| compound | symmetry | system | method | remark | result | observed |
|---|---|---|---|---|---|---|
| indium(III) phosphide (InP) | - | (110) surface plane, 16.9 Å thick | HSE06@PBE | - | IP 5.56 eV | ionisation energy = 5.85 eV ((110) face, photoemission) |
| SrTa3C6 | R3m | - | DFT (PBE) | - | density 9.277 g cm⁻³; mean nearest-neighbour distance 1.739 angstrom; cell length a 11.44 angstrom; length of lattice vector c 3.331 angstrom; mean Ta–neighbor distance (6 nearest neighbors) 2.235 angstrom | - |
| FeSbO4 | I41md | (110) surface, 7.1 Å film | CHGNet 0.3.0 (machine-learned potential) | - | specific surface energy 0.82 J m⁻² | - |
| BiSbSeTe2 | - | Te_Sb^{0} in a sheet, 20-atom host supercell, chemical potentials taken from the elemental phases | DFT (PBEsol) | - | formation energy E_f 1.00 eV | - |
| titanium trisulfide (TiS3) | P2_1/m | nanosheet, 1 ML | r2SCAN+D3(BJ) | - | mean nearest-neighbour distance 2.242 angstrom; distance between the outermost atomic planes 5.662 angstrom; cell length a 3.399 angstrom; unit cell dimension b 4.994 angstrom | - |
| In3PAs2 | Pmm2 | - | DFT (PBEsol) | - | calculated electronic gap between occupied and empty levels 0.000 eV | - |
| antifluorite lithia(111) | - | 16.0 Å thick | revPBE | doubtful: it includes the strain energy of another functional's geometry | specific surface energy 0.41 J m⁻² | - |
| t-hafnia(100) | - | 7.2 Å thick | DFT (PBE) | - | mean nearest-neighbour distance 2.015 angstrom; separation of the film's two opposite outermost atomic planes 5.663 angstrom; shortest interatomic distance 2.001 angstrom | - |
| rutile-type silicon dioxide(110) | - | 11.9 Å thick | HSE06@PBE | - | IP 9.35 eV | SiO2 (amorphous): ionisation energy = 9.4 eV |
| CsCuO(100) | Cmcm | 11.8 Å thick | rev-vdW-DF2 | doubtful: it includes the strain energy of another functional's geometry | specific surface energy 0.30 J m⁻² | - |
| BiVP2Br2 | Pm | nanosheet, 1 ML | PBE+D3(BJ) | - | net magnetic moment μ 0.03 μB/atom | - |
| Rb2Hg7 | P-3m1 | Ba_Rb, 25% Ba doping | SCAN | - | average DOS within approximately ±0.4 eV of the Fermi level 0.398 states/eV per atom | - |
| In3Al2As4Sb | P1 | - | PBEsol+D3(BJ) | doubtful: the gap is so narrow that the bands may be inverted | hole conductivity effective mass (directional harmonic mean) 0.063 m_e | - |
| MgO | Fm-3m | (001) surface, 12.6 Å film | rSCAN | - | electron affinity χ 1.25 eV | MgO (Fm-3m): electron affinity = 1 eV |
| L12 AgAu3 | Pm-3m | - | DFT (PBEsol) | - | longitudinal wave speed c_L in a polycrystal 3.421 km s⁻¹; transverse elastic wave velocity in the polycrystal 1.326 km s⁻¹; Debye temperature from elastic constants 174.5 K | - |
| Co3Pt2Ni3 | Pmmm | Ru_Co (next to 2 Co, 6 Ni and 4 Pt), site fraction 1/12 | DFT (PBEsol) | - | energy of substitution 0.67 eV | - |